Computed values

| Formula | Space group | System | Theory | Remark | Result | observed |
|---|---|---|---|---|---|---|
| Sr2Au2SSeF2 | P4mm | - | TPSS | - | atomic volume 19.4 Å³ per atom | - |
| Mn2FeSn | F-43m | - | hybrid DFT (HSE06) | without LO-TO splitting | highest phonon wavenumber at q = 0 (without LO–TO splitting) 196 cm-1 | - |
| Ga4PN3 | Cm | - | DFT (LDA) | - | mixing energy relative to GaN and GaP in the P63mc structure 214.8 meV/atom | - |
| NbNiGe | P63mc | - | PET-OMat-S (machine-learned potential) | - | heat of formation -0.41 eV/atom | - |
| CaNi4O8 | R-3m | +1% equibiaxial strain in (0001) | mBEEF | - | magnetic moment 0.15 μ_B/atom | - |
| AgInC4N4 | P-43m | - | DFT (PBEsol) | - | atomic volume 25.4 Å³ per atom | - |
| Sr2AuAs | R-3m | - | DFT (LDA) | doubtful: it includes the strain energy of another functional's geometry | heat of formation -0.85 eV/atom | - |
| HfTaW2Si2 | Fmm2 | - | hybrid DFT (HSE06) | - | atomic volume 15.6 Å³ per atom | - |
| Nb3Ru | Fm-3m | at 5 GPa | hybrid DFT (HSE06) | - | atomic volume 16.0 Å³ per atom | - |
| ordered Sn1.5Si1.5N4 | R-3m | - | hybrid DFT (HSE06) | - | density 6.242 g/cm^3; mean nearest-neighbour (NN) spacing 1.948 angstrom; a-axis lattice constant 5.873 angstrom; c-axis lattice parameter 14.76 angstrom; avg. 1NN shell distance (Sn site) 2.069 angstrom | - |
| CaPbCdO2I2 | Cm | - | MS-B86bl | - | heat of formation -1.32 eV/atom | - |
| CoTe | P63/mmc | on the lattice of CrTe | MS-PBEl | - | magnetic moment 0.68 μ_B/atom | - |
| ordered In0.25Ga0.75P0.75As0.25 | Cm | - | TASK | - | computed smallest valence-to-conduction band gap at the same k-point 1.983 eV | - |
| 3R-WS2 | R3m | +3% biaxial strain in the (0001) plane | r²SCAN+D3(BJ) | without LO-TO splitting | highest phonon wavenumber at q = 0 (without LO–TO splitting) 425 cm-1 | WS2 (P63/mmc): highest zone-centre phonon 438 cm⁻¹ (at 300 K, by infrared reflectance, on a pressed pellet) |
| BeOsSi | I4mm | - | DFT (PBEsol) | - | m_h* (harmonic average over directions) 0.310 m₀; G_VRH 202.0 GPa; Young's modulus (Voigt–Reuss–Hill average) 480.5 GPa; second-order elastic constant C11 483.4 GPa; second-order elastic constant C12 140.2 GPa | - |
| Ag2TaAsO6 | P-1 | - | AM05 | - | conduction-band effective mass 0.58 m₀ | - |
| ScZrTi2Bi2 | I4mm | - | DFT (PBEsol) | without LO-TO splitting | highest phonon wavenumber at q = 0 (without LO–TO splitting) 272 cm-1 | - |
| ScInO3 | R-3 | - | DFT (r2SCAN) | without LO-TO splitting | highest phonon wavenumber at q = 0 (without LO–TO splitting) 632 cm-1 | - |
| Cu2HgPbS2Se2 | Fmm2 | - | HLE17 | - | density of electronic states g(E) within roughly 0.2 eV on either side of the Fermi level 0.242 states/eV per atom | - |
| TaO | P4/nmm | under uniaxial strain of +1.2% in the [001] direction | DFT (LDA) | - | density of electronic states g(E) within roughly 0.2 eV on either side of the Fermi level 0.600 states/eV per atom; Fermi velocity averaged over the Fermi surface 4.258 10⁵ m/s; E(ε) − E(0) 1.450 meV/atom; σ (uniaxial, tension positive) 3.235 GPa | - |
| Sc2AgGa3 | P3m1 | - | DFT (PBEsol) | - | ρ(300 K) 25.8 μΩ cm | - |
| gray tin (Sn) | - | - | DFT (PBEsol) | - | density of electronic states g(E) within roughly 0.2 eV on either side of the Fermi level 0.070 states/eV per atom | - |
| TiIn3 | I4/mmm | - | PET-MAD-S 1.6 (machine-learned potential) | - | heat of formation -0.13 eV/atom | - |
| TiAu2Zn | P4/mmm | same cell size and shape as ScAu2Zn | OFR2 | - | magnetic moment 0.25 μ_B/atom | - |